- tetragonal Cr2Mo3VW2 (I4mm): r2SCAN volume 14.4 Å³ per atom
- cubic Cu4PdSb (F-43m): r2SCAN volume 13.8 Å³ per atom
- scheelite ZrGeO4, (001) plane strained biaxially by -0.75%: r2SCAN volume 10.4 Å³ per atom; vs observed: unstrained ZrGeO4 (I41/a): volume 10.41 Å³/atom (diffraction)
- tetragonal V4ScZr3Ge4 (I4mm): PET-MAD-S 1.6 (machine-learned potential) volume 17.0 Å³ per atom
- tetragonal ordered Cd0.75Zn0.25Se (P-4m2): PET-MAD-S 1.6 (machine-learned potential) volume 27.2 Å³ per atom
- cubic BaSiF6 (Fm-3m): SevenNet-0 (machine-learned potential) volume 20.3 Å³ per atom; vs observed: BaSiF6 (R-3m): volume 13.08 Å³/atom (diffraction)
- tetragonal InV2 (I4/mmm), uniaxial strain ∥ [001]: +3%: PBEsol volume 15.8 Å³ per atom
- rhombohedral RbGeH3 (R3m): HSE06 volume 19.0 Å³ per atom
- trigonal SiGe4C (P3m1), uniaxial strain ∥ [1-100]: +0.75%: PBEsol volume 18.7 Å³ per atom
- rhombohedral Cd5PbTe6 (R3): SevenNet-0 (machine-learned potential) volume 38.1 Å³ per atom
- tetragonal Ni2AgMo (I4/mmm): WC volume 13.1 Å³ per atom
- rhombohedral Al3InN3As (R3m), (0001) plane strained biaxially by +0.75%: vdW-DF2 volume 15.6 Å³ per atom
- Ga2BNP2 (Cm): PBEsol volume 14.0 Å³ per atom
- orthorhombic NiFe2 (Cmmm): PBEsol volume 10.9 Å³ per atom
- tetragonal Ga4CO4 (I-4): PET-MAD-S 1.6 (machine-learned potential) volume 12.9 Å³ per atom
- monoclinic InSbSeTe2 (C2/m): MACE-MPA-0+D3(BJ) (machine-learned potential) volume 29.7 Å³ per atom